compound  symmetry  case  method  calculated energy gap [eV]  measured
SrCa3Pt2Pd  R3m, #160  R3m chemical order, 25% hetero-pairs  hybrid DFT (HSE06)  0.00  -
Co2Al3  P-3m1  -  hybrid DFT (HSE06)  0.00  -
NaK5P2  P3m1  -  HSEsol  0.78  -
Ga2PAs  Cm  +3% biaxial strain in the (010) plane  evGW0@r2SCAN  1.61  unstrained Ga2PAs (alloy, F-43m): band gap 2.0 eV (300 K)
Mg2SiSe4  Fd-3m, #227  -  hybrid DFT (HSE06)  0.94  -
CaPbSeO6  P312, #149  -  DD-PBE0  3.69  -
Gd2Cu2AlGa5  Amm2  -  DFT (r2SCAN)  0.00  -
K2LiMoO3F3  R3, #146  -  TASK  5.05  -
VNb5Sn2  P-4m2  +1.6% biaxial strain in the (100) plane  DFT (r2SCAN)  0.00  -
VCo2Si3  R3m  +1.5% uniaxial strain along [0001], other dimensions held  DFT-PBEsol  0.00  -
SrSn3Ti4O12  Amm2, #38  pressurized to 4 GPa  GW (G0W0@r2SCAN)  2.59  -
C10H10O4Te2  P-1, #2  pressurized to 0.5 GPa  HSE06+D3  3.32  -